Computed values

formula, symmetry, system, theory, result, lab value
KBa7Fe3GeS16, Pm, -, r2SCAN+rVV10, volume 25.8 Å³/atom, -
hexagonal LaY2N3, "P61, no. 169", -, r2SCAN, formation energy -1.70 eV/atom, -
orthorhombic PaGe2, "Cmcm, no. 63", -, r2SCAN, magnetic moment 0.00 μB/atom, -
Be2Si2BAs5, I-42d, -, r2SCAN+rVV10, density 4.31 g/cm³; energy above competing phases 59 meV/atom; cohesive energy 4.10 eV/atom, -
orthorhombic OsIr2, "Immm, no. 71", -, r2SCAN, magnetic moment 0.00 μB/atom, -
cubic Mg3V4Ru8Ge, "Pm-3m, no. 221", -, PBEsol, volume 13.5 Å³/atom, -
orthorhombic LiBiO3 (111) surface, "Pnna, no. 52", -, r2SCAN, adsorption energy of whole NH3 in r2SCAN -0.82 eV, -
ZrSn3O8, P-421m, -, "the study of doping limits (r2SCAN, against HSE06's band edges)", p-type doping limit above the valence-band top 0.88 eV; n-type doping limit below the conduction-band bottom -0.85 eV, -
CsSc21B24Sb6N6, P-62m, -, r2SCAN, volume 14.0 Å³/atom, -
cubic Mg3ZnN, "Pm-3m, no. 221", -, r2SCAN, shear modulus 56 GPa; Young's modulus 135 GPa, -
TbYSb2, P-3m1, (01-12) surface, r2SCAN+rVV10, work function 3.89 eV, -
rhombohedral Tl2Ge2S3, "R-3m, no. 166", -, vdW-DF3-opt2, magnetic moment 0.00 μB/atom, -
K3CaY3Sc6Ni6Bi8Se3, P3m1, -, "r2SCAN+rVV10, for its lowest face", surface energy 0.22 J/m²; work function 2.77 eV, -
orthorhombic Y16Sn15, "Pmm2, no. 25", nonmagnetic calculation, r2SCAN, formation energy -0.80 eV/atom, -
triclinic Sr4Ca6(O2)(PO4)6, "P-1, no. 2", -, r2SCAN, formation energy -3.09 eV/atom, -
tetragonal NaCuO, "I4/mmm, no. 139", -, r2SCAN, volume 14.9 Å³/atom, volume 15.27 Å³/atom (diffraction)